Calculated properties

Q: What does r²SCAN give for rhombohedral LiIBr₂ (R-3m)?
A: The hole effective mass (harmonic mean over directions) is 1.061 m_e.

Task: estimate the HSE06 result for trigonal V₃WSi₂C₆ (P3m1) (on the lattice of Nb3WSi2C6).
Answer: computed bandgap 0.00 eV

Q: What does r²SCAN give for orthorhombic Ru₂Co₃Ag₃ (Pmm2)?
A: The electronic density of states near the Fermi level (within about 0.2 eV) is 0.544 states/eV per atom, the spin polarization near the Fermi level is -42.48 % and the largest atomic spin magnetic moment is 2.034 μB.

Task: estimate the r²SCAN result for orthorhombic HfTa₃Nb₄ (Cmmm).
Answer: electronic density of states near the Fermi level (within about 0.4 eV) 1.417 states/eV per atom and relative energy vs. P4/mmm ordering -0.492 meV/atom

Task: estimate the GGA-PBEsol result for monoclinic GaInAl₂N₄ (C2/m) (on the lattice of ScInAl2N4).
Answer: bulk elastic modulus 188 GPa

In the lab, unstrained CsIn3 (I-4m2) shows a volume of 34.77 Å³/atom (diffraction).
Task: estimate the r²SCAN result for tetragonal CsIn₃ (I-4m2) (-0.5% uniaxial strain along [001]).
Answer: cell volume per atom 35.8 Å³/atom

Q: What does PBEsol+DMFT give for CsCl-type RhIn (Pm-3m) (-1.5% biaxial strain in the (001) plane)?
A: The largest paramagnetic-state d-shell local moment at long times is 0.063 μB, the maximum short-time (τ = 0) d-shell moment is 1.141 μB and the quasi-particle mass in units of the bare band mass is 1.117.

Q: What does LDA give for rhombohedral CaPd₄O₈ (R-3m) (-1.5% biaxial strain in the (0001) plane)?
A: The computed bandgap is 0.00 eV.

Task: estimate the B1WC result for C6H14Cl4CoAs2 (P21/c).
Answer: computed bandgap 3.74 eV

Task: estimate the HSE06+D3 result for hexagonal GaAlTe₂ (P-6m2).
Answer: computed minimum vertical band gap 1.846 eV, arithmetic mean of the Voigt and Reuss shear moduli 13.49 GPa, aggregate Young's modulus Y (VRH) 33.09 GPa, C11 75.62 GPa, C12 18.66 GPa and C13 5.14 GPa

Q: What does MACE-MPA-0 (machine-learned potential) give for tetragonal NbCo₄Al₃ (I4/mmm) (+2% biaxial strain in the (001) plane, other dimensions held)?
A: The E(ε) − E(0) is 11.96 meV/atom and the average of the two in-plane principal stresses (tension taken as positive) is 7.359 GPa.

Task: estimate the rev-vdW-DF2 result for trigonal HfVBr₆ (P-31m) (spins parallel).
Answer: cell volume per atom 29.7 Å³/atom

Task: estimate the rVV10 result for cubic VMnFeGa (F-43m) (+1.2% uniaxial strain along [111]).
Answer: atomic orbital magnetic moment (most magnetic element) 0.031 μB, E(ε) − E(0) 1.734 meV/atom and uniaxial stress σ (positive in tension) 3.746 GPa

Task: estimate the rSCAN result for tetragonal FeTa₂Ga₂ (P4/mbm).
Answer: electronic density of states near the Fermi level (within about 0.2 eV) 0.435 states/eV per atom, spin polarization near the Fermi level -5.18 % and largest atomic spin magnetic moment 2.653 μB

Task: estimate the GGA-PBEsol result for Ca2Sn4BiSb3 (Pm) (at 8 GPa) (remark: doubtful).
Answer: electronic density of states near the Fermi level (within about 0.2 eV) 0.364 states/eV per atom

Task: estimate the GGA-PBEsol result for Ba2InP2 (Cmc21) (+0.5% biaxial strain in the (001) plane).
Answer: E(ε) − E(0) 0.219 meV/atom and average of the two in-plane principal stresses (tension taken as positive) 0.250 GPa

Task: estimate the r²SCAN result for trigonal Cd₇BeS₆Se₂ (P3m1) (+1% biaxial strain in the (11-20) plane).
Answer: hole effective mass (harmonic mean over directions) 0.481 m_e, E(ε) − E(0) 1.119 meV/atom and average of the two in-plane principal stresses (tension taken as positive) 0.834 GPa

Task: estimate the r2SCAN+D3(BJ) result for trigonal InSiTe₃ (P-31m) (+4.5% shear strain between [11-20] and [1-100]).
Answer: average distance from each atom to its closest neighbor 2.559 angstrom, minimum first-shell coordination distance d_min of Si 2.308 angstrom and maximum distance from Si to its first-shell neighbors 2.520 angstrom

Task: estimate the MACE-MPA-0 (machine-learned potential) result for hexagonal Cu₁₀AlSn (P-62m).
Answer: cell volume per atom 12.9 Å³/atom

Q: What does mBJ give for tetragonal CaAg₂SnTe₄ (I-42m)?
A: The conduction-band effective mass is 0.35 m_e.

Task: estimate the GGA-PBEsol result for rhombohedral SbAlO₃ (R3m).
Answer: computed bandgap 2.90 eV

Q: What does HSE06 give for orthorhombic Hf₃Pb₃C₄Ge₂ (Pmm2)?
A: The electronic density of states near the Fermi level (within about 0.4 eV) is 0.285 states/eV per atom.

Q: What does SCAN give for monoclinic C₆H₁₄N₈NiO₂ (P2₁/c) (at 4 GPa)?
A: The conduction-band effective mass is 1.66 m_e.

Task: estimate the HSE06 result for trigonal Hg₂CdSeTe₂ (P3m1) (on the lattice of Hg2ZnSeTe2).
Answer: computed bandgap 0.28 eV

Q: What does SevenNet-l3i5 (machine-learned potential) give for tetragonal NiAgIn₄ (P4/mmm) (remark: without LO-TO splitting)?
A: The highest optical phonon frequency at Γ is 147 cm⁻¹.

Task: estimate the PET-OMAD-S (machine-learned potential) result for Pt5Al3 (Pbam).
Answer: arithmetic mean of the Voigt and Reuss shear moduli 71.00 GPa, aggregate Young's modulus Y (VRH) 191.2 GPa, polycrystalline Poisson's ratio ν (Hill average) 0.346, polycrystalline longitudinal sound velocity 4.445 km/s, transverse acoustic velocity vT in polycrystalline form 2.156 km/s and θD from the mean sound velocity 296.8 K

Task: estimate the MS1 result for tetragonal PbSiP₂ (I-42d) (on the lattice of CdSiP2).
Answer: electronic density of states near the Fermi level (within about 0.2 eV) 0.231 states/eV per atom

Task: estimate the HSE06 result for rhombohedral RuAgF₆ (R-3) (+2.4% uniaxial strain along [0001], other dimensions held) (remark: doubtful).
Answer: hole effective mass (harmonic mean over directions) 2.046 m_e

Q: What does GGA-PBEsol give for monoclinic SrZrSbAsO₈ (Cm)?
A: The computed minimum vertical band gap is 2.833 eV.

Task: estimate the LDA result for hexagonal V₄C₂SnGe (P-6m2) (remark: doubtful: it includes the strain energy of another functional's geometry).
Answer: formation enthalpy -0.47 eV per atom

Task: estimate the HSE06 result for orthorhombic CrTi₂HfN₄ (Cmmm) (+1% uniaxial strain along [010]).
Answer: largest atomic spin magnetic moment 2.562 μB

Q: What does GGA-PBEsol give for tetragonal Sc₃Ga₂N₅ (I-4m2)?
A: The conduction-band effective mass is 0.82 m_e.